First-principles data

Compound  Space group  System  Method  Remark  Result  lab value
cotunnite HfO2  Pnma  +1% uniaxial strain along [010]  HSE  -  calculated E<sub>g</sub> 5.05 eV  unstrained HfO2 (P21/c): band gap = 5.9 eV
Sr<sub>4</sub>Sb<sub>2</sub>S  No. 139  -  r²SCAN  -  formation energy -1.50 eV/atom  -
MoAs<sub>2</sub>  No. 12  ε<sub>biax</sub> = -2% in the (010) plane  PET-MAD-S 1.6 (machine-learned potential)  -  strain energy 11.00 meV/atom; average in-plane stress (tensile positive) -5.458 GPa  -
elpasolite Cs<sub>2</sub>NaScCl<sub>6</sub>  -  constrained to the Cs<sub>2</sub>NaTbCl<sub>6</sub> lattice  PBEsol+U+D3(BJ)  -  B<sub>0</sub> 16 GPa  -
SrCu3Ge4O12  Im-3  +2% biaxial strain in the (001) plane  r²SCAN  -  maximum local spin moment 0.669 Bohr magnetons; strain energy 10.03 meV/atom; average in-plane stress (tensile positive) 8.521 GPa  -
Zr3Co3Zn2Hg  Amm2  Amm2 order with 33% unlike pairs  HSE  -  N(E) within ~0.4 eV of E<sub>F</sub> 0.433 states/eV per atom; spin polarization P close to the Fermi level 17.14 %; maximum local spin moment 1.833 Bohr magnetons  -
CsRb<sub>3</sub>Rh<sub>2</sub>Sb<sub>4</sub>  No. 38  -  GGA-PBEsol  doubtful  N(E) within ~0.2 eV of E<sub>F</sub> 0.462 states/eV per atom  -
Ag<sub>2</sub>ZnGa<sub>2</sub>S<sub>5</sub>  No. 8  -  mBJ  -  calculated minimum vertical band gap 1.686 eV  -
monoclinic NbTe<sub>2</sub>  -  (010)-plane biaxial strain: +4.5%, cell clamped out of plane  r²SCAN  -  average nearest-neighbor distance 2.766 Å; smallest first-neighbour distance of tellurium 2.697 Å; first-shell Te bond distance (max.) 3.029 Å  -
AgZnBi  C2/m  -  PET-OMat-S (machine-learned potential)  without LO-TO splitting  top zone-centre optical mode 150 cm^-1  -
Rb<sub>2</sub>KAu<sub>3</sub>Sb<sub>2</sub>  No. 166  -  GGA-PBEsol  -  mean atomic volume 31.5 Å3/atom  -
wurtzite ZnO  P63mc  +2.4% biaxial strain in the (10-10) plane  LDA (VWN)  -  calculated E<sub>g</sub> 0.60 eV  unstrained ZnO (P63mc): band gap = 3.2 eV (bulk)
V<sub>3</sub>RhPt<sub>4</sub>  No. 38  external pressure of 12 GPa  GGA-PBEsol  -  mean atomic volume 13.4 Å3/atom  -
C<sub>6</sub>H<sub>9</sub>N<sub>5</sub>Pd  No. 2  external pressure of 2 GPa  r2SCAN+rVV10  -  calculated E<sub>g</sub> 3.20 eV  -
TiPdNi<sub>2</sub>Ge<sub>2</sub>  No. 99  -  optB86b-vdW  -  N(E) within ~0.2 eV of E<sub>F</sub> 1.091 states/eV per atom; spin polarization P close to the Fermi level -2.09 %; maximum local spin moment 0.055 Bohr magnetons  -
Sn<sub>2</sub>HgZnS<sub>4</sub>  No. 8  -  HSE  -  mean atomic volume 24.7 Å3/atom  -
Mn4PdFe  Amm2  -  PBEsol+DMFT  -  largest persistent d-electron local moment in the paramagnet 0.954 Bohr magnetons; highest instantaneous on-site magnetic moment of the d electrons 2.296 Bohr magnetons; quasi-particle mass in units of the bare band mass 1.871  -
PdCuSn<sub>6</sub>  No. 148  -  HSE12  -  calculated E<sub>g</sub> 0.00 eV  -
In<sub>2</sub>Ga<sub>2</sub>P<sub>2</sub>AsSb  No. 5  -  GGA-PBEsol  -  calculated minimum vertical band gap 0.175 eV  -
TiCu<sub>2</sub>Al  No. 221  -  SevenNet-l3i5 (machine-learned potential)  -  B<sub>0</sub> 119 GPa  -
VAu<sub>3</sub>  No. 221  -  r²SCAN  doubtful  VRH shear modulus G 22.26 GPa; Young's modulus E in the Hill approximation 63.21 GPa; polycrystalline Poisson's ratio ν (Hill average) 0.420; polycrystalline P-wave velocity 3.215 km/s; transverse acoustic velocity v<sub>T</sub> in polycrystalline form 1.195 km/s; elastic Debye temperature θ<sub>D</sub> 156.8 K  -
Cs2ScI5  P4/mmm  -  LAK  -  mean atomic volume 50.9 Å3/atom  -
Mn<sub>3</sub>Si<sub>2</sub>Te<sub>6</sub>  No. 163  external pressure of 4.5 GPa  GGA-PBEsol  not the ground state  unit cell dimension a 6.931 Å; lattice constant c 11.52 Å; ρ 6.838 g/cc; average nearest-neighbor distance 2.519 Å; smallest first-neighbour distance of manganese 2.662 Å; first-shell Mn bond distance (max.) 2.746 Å  Mn3Si2Te6 (P-31c) at ambient pressure: a = 7.032, c = 14.249 Å (300 K, powder XRD)
Sn<sub>3</sub>GeO<sub>8</sub>  No. 47  ε<sub>biax</sub> = -1% in the (010) plane  PET-OMat-S+D3(BJ) (machine-learned potential)  -  mean atomic volume 11.6 Å3/atom  -
Pt<sub>3</sub>SeS<sub>3</sub>Te<sub>2</sub>  No. 156  ordered, space group P3m1, 33% unlike pairs  r2SCAN+D3(BJ)  -  unit cell dimension a 3.759 Å; lattice constant c 15.04 Å; ρ 9.166 g/cc; average nearest-neighbor distance 2.511 Å  -
Ru<sub>2</sub>PtPdNi<sub>4</sub>  No. 25  ε<sub>biax</sub> = -1% in the (010) plane  r²SCAN  -  N(E) within ~0.2 eV of E<sub>F</sub> 1.617 states/eV per atom; strain energy 2.280 meV/atom; average in-plane stress (tensile positive) -3.037 GPa  -
BaRuN3  C2/m  -  r²SCAN  -  mean atomic volume 19.8 Å3/atom  -
In<sub>4</sub>Hf<sub>2</sub>SnO<sub>12</sub>  No. 1  -  MGGAC  -  calculated minimum vertical band gap 3.106 eV  -
In3TeSeS2  P-1  P-1 order with 60% unlike pairs  r²SCAN  -  ρ 5.733 g/cc; average nearest-neighbor distance 2.710 Å; unit cell dimension a 6.835 Å; lattice parameter b 7.904 Å; lattice constant c 7.999 Å  -
ilmenite NiTiO<sub>3</sub>  -  -  r²SCAN  -  formation energy -2.51 eV/atom  formation enthalpy = -1202.4 kJ/mol (298 K)
SrAg<sub>2</sub>SeTe  No. 156  ε<sub>biax</sub> = +3% in the (10-10) plane  HSE  -  mean atomic volume 28.2 Å3/atom  -
CS<sub>14</sub>  No. 166  external pressure of 1 GPa  LDA  -  reciprocal of the direction-averaged inverse hole effective mass 2.647 m₀  -